First-principles data

B₂PAs (#115), +1.5% biaxial strain in the (100) plane, other dimensions held / DD-r2SCANH / calculated smallest valence-to-conduction band gap at the same k-point: 2.003 eV
HfPdGeSi (#31) / r2SCAN / bulk modulus B: 131 GPa
SnCdZnO₃ (#164) / SevenNet-l3i5 (machine-learned potential) / elastic stiffness coefficient c44: 24.69 GPa / VRH Poisson's ratio: 0.426 / polycrystalline longitudinal sound velocity: 4.647 km s⁻¹ / shear sound speed (polycrystalline): 1.670 km s⁻¹ / Debye temperature from elastic constants: 238.5 K
MgTi₅ (#187), at 15 GPa / HSE06 / mean atomic volume: 15.9 Å3/atom
Co₄PtNi (#191), at 12 GPa / HSE06 / average DOS within approximately ±0.2 eV of the Fermi level: 0.317 states/eV per atom / spin polarization near the Fermi level: -35.51 % / largest atomic spin magnetic moment: 2.211 μ_B
Ta₂Al₅Co (#65) / PBEsol+SOC (remark: not the ground state) / net magnetic moment μ: 0.29 Bohr magnetons per atom
1T-tantalum disulphide, +2.4% biaxial strain in the (0001) plane / HSE06+D3(BJ) (remark: without LO-TO splitting) / ω_max(Γ): 391 1/cm; vs experimental value: unstrained TaS2 (2H, P63/mmc): highest zone-centre phonon = 400 cm⁻¹ (Raman spectroscopy)
V₆SnGe (#200) / TM / ΔEf: -0.29 eV per atom
MgCdSn2Sb4 (I-4) / HISS / calculated smallest valence-to-conduction band gap at the same k-point: 0.957 eV / directionally averaged hole effective mass (harmonic mean): 0.138 mₑ
B-vanadia (#15), +4.5% biaxial strain in the (010) plane, other dimensions held / PET-OMat-S (machine-learned potential) / strain energy: 35.86 meV atom⁻¹ / average in-plane stress (tensile positive): 10.63 GPa
Cd₂SnSiAs₄ (#121), +3.6% uniaxial strain along [100] / r2SCAN (remark: without LO-TO splitting) / ω_max(Γ): 382 1/cm
gallium orthoniobate (#12), +4.5% biaxial strain in the (010) plane, other dimensions held / r2SCAN / wavenumber of the lowest-lying optical phonon at the Brillouin zone centre (negative if imaginary): 111.4 1/cm